{"compound": "wurtzite ZnS", "space_group": "P63mc", "measured": "volume = 19.81 Å³/atom (diffraction)", "method": "GGA-PBE", "cell volume per atom [Å³ per atom]": 20.1}
{"compound": "niobium", "space_group": "Im3̄m", "measured": "volume = 18.07 Å³/atom (diffraction)", "method": "RPBE", "cell volume per atom [Å³ per atom]": 18.4}